DFT results

Compound, Space group, Method, Result, lab value
InAl2P2As, No. 119, PET-OMat-S (machine-learned potential), arithmetic mean of the Voigt and Reuss shear moduli 38.31 GPa; Hill Young's modulus EH 97.10 GPa; stiffness matrix element C11 129.0 GPa; stiffness matrix element C12 28.59 GPa; stiffness matrix element C13 52.09 GPa; stiffness matrix element C33 102.3 GPa, -
ZrPtSi, No. 62, PET-OMAD-S (machine-learned potential), arithmetic mean of the Voigt and Reuss shear moduli 93.27 GPa; Hill Young's modulus EH 238.2 GPa; Poisson's ratio (Hill) 0.277; longitudinal sound speed in the polycrystalline material 5.281 km s⁻¹; transverse elastic wave velocity in the polycrystal 2.933 km s⁻¹; ΘD (elastic) 385.5 K, -
zircon-type LuPO4, I41/amd, DFT (PBEsol), arithmetic mean of the Voigt and Reuss shear moduli 72.13 GPa; Hill Young's modulus EH 187.7 GPa; stiffness matrix element C11 293.9 GPa; stiffness matrix element C12 32.75 GPa; stiffness matrix element C13 104.2 GPa; stiffness matrix element C33 381.8 GPa, "shear modulus = 73.3 GPa (Hill average of elastic constants measured by Brillouin scattering), Young's modulus = 192.1 GPa (Hill average of elastic constants measured by Brillouin scattering), C11 = 320 GPa (Brillouin scattering), C12 = 36 GPa (Brillouin scattering), C13 = 115 GPa (Brillouin scattering), C33 = 382 GPa (Brillouin scattering)"
HgZn2S3, No. 156, PET-OMAD-S (machine-learned potential), arithmetic mean of the Voigt and Reuss shear moduli 25.94 GPa; Hill Young's modulus EH 69.06 GPa; stiffness matrix element C11 104.3 GPa; stiffness matrix element C12 47.10 GPa; stiffness matrix element C13 46.08 GPa; stiffness matrix element C33 129.8 GPa, -